Calculated properties

Calculations on a thin (110)-oriented layer of MnZnS$_{2}$ (manganese zinc sulfide) (about 7 Å thick ({100} on the underlying cubic axes)) with r2SCAN meta-GGA yield an electron work function of 3.98 eV.

Calculations on a sheet of MoReS4 [C2/m] (1 layer) with DFT-LDA yield an electron work function of 4.75 eV.

With DFT (PBEsol), we obtain for the C49 ZrSi$_{2}$(001) surface (5.5 Å film) an electron work function of 4.34 eV. Experiment gives ZrSi2 (Cmcm) a work function of 3.95 eV.

Calculations on the (11$\bar{2}$0) face of Ti$_{4}$CrFe$_{2}$Ni intermetallic [R3m, #160] (8.5 Å film) with DFT (PBE) (remark: doubtful) yield an electron work function of 4.38 eV.

With DFT (PBEsol), we obtain for the (001) face of NiP (nickel phosphide) [Pbca, #61] (8.9 Å film) an electron work function of 4.88 eV.

Calculations on the (100) face of CoAuSi$_{2}$ (cobalt gold silicide) [Pmn2$_{1}$, #31] (7.0 Å film) with r2SCAN meta-GGA yield an electron work function of 4.86 eV.

With DFT (PBEsol), we obtain for the (110) face of TiCoNiAl intermetallic [P4mm, #99] (4.1 Å film) an electron work function of 4.54 eV.

Calculations on the (100) surface of RuCuAg [I4mm] (6.6 Å film) with DFT (PBEsol) yield an electron work function of 4.63 eV.

Calculations on the (10$\bar{1}$0) face of TiAl intermetallic [P$\bar{3}$m1, #164] (5.1 Å film) with DFT (PBE) yield an electron work function of 4.17 eV.

With DFT (PBEsol), we obtain for the bcc Fe(001) surface (4.2 Å film) an electron work function of 3.85 eV. Experimentally, it has a work function of 4.67 eV ((001) face).

Calculations on the (100) face of SrPd$_{2}$P$_{2}$ (strontium palladium phosphide) [I4/mmm, #139] (6.3 Å film) with DFT-LDA yield an electron work function of 4.01 eV.

Calculations on the (100) face of Ni$_{3}$Fe intermetallic [Pmmn, #59] (4.0 Å film) with r2SCAN meta-GGA yield an electron work function of 4.90 eV.

Calculations on the (110) face of TiCoCuAl intermetallic [Pmm2, #25] (4.4 Å film) with DFT-LDA yield an electron work function of 4.73 eV.

With r2SCAN meta-GGA, we obtain for a thin (0001)-oriented layer of Ag$_{2}$Cu intermetallic (about 13 Å thick ({111} on the underlying cubic axes), with Au for the outermost Ag) (remark: doubtful: the k-mesh, or the interpolation on it, may be too coarse) an electron work function of 4.78 eV.

Calculations on the (110) surface of fluorite-type PtGa2 [Fm-3m] (4.2 Å film) with DFT (PBEsol) yield an electron work function of 4.61 eV.

With DFT (PBEsol), we obtain for the (10-10) surface of ScAuGe [P63mc] (7.5 Å film) an electron work function of 4.80 eV.

With DFT-LDA, we obtain for the (11-20) surface of kotulskite (PdTe) [P63/mmc] (10.5 Å film) an electron work function of 5.05 eV.

Calculations on a 2D sheet of NbSnPtSe$_{5}$S with DFT (PBEsol) (remark: doubtful) yield an electron work function of 4.66 eV.

Calculations on the (111) face of YB$_{6}$ (yttrium boride) [Pm$\bar{3}$m, #221] (4.7 Å film) with DFT-LDA (remark: doubtful) yield an electron work function of 4.83 eV. As measured, YB6 (Pm-3m) has a work function of 2.2 eV (apparent (Richardson) work function, thermionic emission).

Calculations on the HfTiGeSi$_{3}$(100) surface [C2, #5] (8.6 Å film) with optB88-vdW yield an electron work function of 4.29 eV.

With DFT (PBEsol), we obtain for the (0001) surface of AgMg3 [P63/mmc] (7.3 Å film) an electron work function of 4.01 eV.

Calculations on the (001) face of Ta$_{2}$NbGe$_{6}$ (tantalum niobium germanide) [C222, #21] (13.6 Å film) with r2SCAN meta-GGA yield an electron work function of 4.46 eV.

With DFT-LDA, we obtain for a thin (110)-oriented layer of IrV intermetallic (about 8 Å thick, with Pt for the outermost Ir) (remark: doubtful) an electron work function of 5.09 eV.

With DFT (PBE), we obtain for the Ni$_{2}$GeSi(001) surface [P2$_{1}$/m, #11] (5.8 Å film) an electron work function of 4.34 eV.

Calculations on the (110) face of HfTiN$_{2}$ (hafnium titanium nitride) [P4/mmm, #123] (6.6 Å film) with DFT (PBE) yield an electron work function of 2.47 eV.

Calculations on P substituting for Te (site 1 of 2) in a sheet of GeSb2Se2Te2 (1 in 8) with DFT-LDA (remark: doubtful) yield an electron work function of 5.89 eV.

With optB88-vdW, we obtain for the beta-PtAl(110) surface (19.7 Å film) an electron work function of 4.97 eV.

Calculations on the (311) face of SrB$_{6}$ (strontium boride) [Pm$\bar{3}$m, #221] (3.8 Å film) with DFT (PBEsol) yield an electron work function of 3.84 eV. As measured, SrB6 (Pm-3m) has a work function of 2.67 eV (thermionic emitter).

With r2SCAN+rVV10, we obtain for the NbVCO(11$\bar{2}$0) surface [R3m, #160] (9.1 Å film) an electron work function of 3.78 eV.

With DFT (PBEsol), we obtain for the (001) face of CoPtSi$_{2}$ (cobalt platinum silicide) [P2$_{1}$, #4] (4.7 Å film) an electron work function of 4.99 eV.

Calculations on the (100) surface of TaWO4 [Cmmm] (10.5 Å film) with DFT (PBE) yield an electron work function of 4.13 eV.

With r2SCAN meta-GGA, we obtain for the D019 Zr$_{3}$Al(0001) surface (10.0 Å film) an electron work function of 4.04 eV.